HSE06 gives BaCaScNbO$_{6}$ (R3) (at the lattice parameters of BaSrScNbO$_{6}$) a calculated energy band gap of 4.66 eV.
HSEsol predicts that BaSrMgGa$_{2}$Bi$_{4}$ (Cm) has a calculated energy band gap of 0.00 eV.
MS-PBEl gives the molybdenum zirconium nitride MoZrN$_{2}$ (P$\bar{6}$m2) a calculated energy band gap of 0.00 eV.
r2SCANh gives 87R-SiC (R3m) a calculated energy band gap of 2.96 eV. Experimentally, SiC (6H, P63mc) has a band gap of 3.02 eV (low temperature).
r2SCANh predicts that C$_{9}$H$_{5}$N (P$\bar{1}$) (-1.5% (001) biaxial strain) has a calculated energy band gap of 3.55 eV.
HSE12s predicts that 1T-PdSe$_{2}$ has a calculated energy band gap of 0.00 eV. When PdSe2 (layered pentagonal, Pbca) is measured, the band gap is 0.5 eV (optical transmission and reflection).
r2SCAN+D3(BJ) gives C$_{22}$H$_{14}$N$_{2}$ (P2$_{1}$/c) a calculated energy band gap of 2.27 eV.
optB88-vdW predicts that the titanium vanadium carbide TiV$_{2}$C$_{2}$ (R$\bar{3}$m) has a calculated energy band gap of 0.00 eV.
WC predicts that CsCl-type IrGa (Pm$\bar{3}$m) has a calculated energy band gap of 0.00 eV.
r2SCAN predicts that Zr$_{4}$SnC$_{2}$Se (P$\bar{6}$m2) (-2.25% (0001) biaxial strain) has a calculated energy band gap of 0.00 eV.
PBEsol predicts that the chromium germanide Cr$_{3}$Ge (Fm$\bar{3}$m) (+1% (111) biaxial strain) has a calculated energy band gap of 0.00 eV. Measurements on unstrained Cr3Ge (A15, Pm-3n) find a band gap of 0 eV (a metal, no gap).
HSE06 gives MgSc$_{2}$GeN$_{4}$ (I$\bar{4}$2m) (-1% axial strain in the [100] direction) a calculated energy band gap of 4.00 eV.